DFT results

With r2SCAN, we obtain for a thin film exposing the (100) face of MnP (~10 Å thick, outermost P replaced by B) a total magnetic moment per atom of 1.00 μB/atom.
With PBEsol, we obtain for the cubic Co (001) surface (Fm3̄m) (thickness t = 20.8 Å) a total magnetic moment per atom of 1.62 μB/atom.
Calculations on the (100) surface of RhCo (Pmmn) (5.2 Å film) with optB88-vdW yield a total magnetic moment per atom of 1.20 μB/atom.
Calculations on TaTiNb2O8 (Pmmm) with LAK yield a total magnetic moment per atom of 0.17 μB/atom.
With r²SCAN+rVV10, we obtain for a sheet of NiPS3 (C2/m) (2 layers) (remark: not the ground state) a total magnetic moment per atom of 0.40 μB/atom.
Calculations on LuTiB2O6 (R-3) with PBEsol yield a total magnetic moment per atom of 0.10 μB/atom.
Calculations on the (001) surface of B20 MnSi (P213) (11.2 Å film) with PBEsol yield a total magnetic moment per atom of 0.70 μB/atom.
With PBE, we obtain for the D022 VAl₃ (100) surface (thickness t = 5.7 Å) a total magnetic moment per atom of 0.12 μB/atom.
With PBE, we obtain for monoclinic Nb₃Co₈ (C2/m) a total magnetic moment per atom of 0.53 μB/atom.
With PBE, we obtain for the (110) surface of Fe3CoNi2 (Pmmm) (6.2 Å film) a total magnetic moment per atom of 1.86 μB/atom.
Calculations on a thin film exposing the (010) face of CoFe (around 8 Å thick, {110} surface in the parent cubic setting) with optB86b-vdW yield a total magnetic moment per atom of 2.19 μB/atom.
Calculations on Rb4MoSeS3 (R3m) with HSE06@PBE yield a total magnetic moment per atom of 0.22 μB/atom.
With PBEsol, we obtain for a thin film exposing the (111) face of Fe (~12 Å thick, outermost Fe replaced by V) (remark: doubtful) a total magnetic moment per atom of 1.62 μB/atom.
With BLYP, we obtain for triclinic TiVMo₂O₈ (P1̄) a total magnetic moment per atom of 0.07 μB/atom.
With PBE, we obtain for the orthorhombic MnNi₂Ge₂ (001) surface (Cmcm) (thickness t = 9.9 Å) a total magnetic moment per atom of 0.65 μB/atom.
As measured, FePt (P4/mmm) has a net moment of 1.7 μB/atom. With PBEsol, we obtain for L10 FePt a total magnetic moment per atom of 1.59 μB/atom.
Calculations on the monoclinic VNbSe₄ (001) surface (P2₁/c) (thickness t = 8.6 Å) with r2SCAN yield a total magnetic moment per atom of 0.20 μB/atom.
Calculations on rhombohedral Fe₂Sc₃InS₈ (R3̄m) with PBEsol yield a total magnetic moment per atom of 0.57 μB/atom.
With LDA, we obtain for the trigonal MnFeTe₂ (101̄0) surface (P3̄m1) (thickness t = 3.5 Å) a total magnetic moment per atom of 1.39 μB/atom.
Calculations on the (11-20) surface of CuCrS2 (R3m) (6.9 Å film) with vdW-DF2 yield a total magnetic moment per atom of 0.75 μB/atom.
With PBEsol, we obtain for a thin film exposing the (110) face of IrCuAl₂ (~8 Å thick, outermost Al replaced by Ti) a total magnetic moment per atom of 0.03 μB/atom.
With r2SCAN, we obtain for hexagonal TiCoGe (P6̄2m) a total magnetic moment per atom of 0.13 μB/atom.
Calculations on the monoclinic CoCu (100) surface (C2/m) (thickness t = 20.6 Å) with PBE yield a total magnetic moment per atom of 0.82 μB/atom.
In experiments on Ni (fcc, Fm-3m), the saturation moment per atom is 0.604 μB. Calculations on Ni (I4/mmm) with vdW-DF-C09 yield a total magnetic moment per atom of 0.63 μB/atom.
With PBEsol, we obtain for the CsCl-type FeRh (110) surface (thickness t = 12.6 Å) a total magnetic moment per atom of 2.11 μB/atom.
Calculations on the tetragonal TiBrCl (100) surface (P4/nmm) (thickness t = 11.5 Å) with TPSS yield a total magnetic moment per atom of 0.67 μB/atom.
With PBEsol, we obtain for the (11-20) surface of Co2PtNi2 (R3m) (5.1 Å film) a total magnetic moment per atom of 1.06 μB/atom.
With PBE+U, we obtain for the tetragonal Cs₂NiO₂ (110) surface (I4/mmm) (thickness t = 9.2 Å) a total magnetic moment per atom of 0.40 μB/atom.
With PBE, we obtain for the tetragonal Fe₂CoPd (110) surface (P4/mmm) (thickness t = 5.8 Å) a total magnetic moment per atom of 2.00 μB/atom.
With PBE, we obtain for the tetragonal LiLaVO₄ (100) surface (P4/nmm) (thickness t = 7.6 Å) a total magnetic moment per atom of 0.14 μB/atom.
Calculations on trigonal CrMnSe₂ (P3̄m1) with PBE (remark: not the ground state) yield a total magnetic moment per atom of 1.88 μB/atom.
With r2SCAN, we obtain for the hexagonal MnMoN₂ (112̄0) surface (P6₃/mmc) (thickness t = 4.2 Å) a total magnetic moment per atom of 0.45 μB/atom.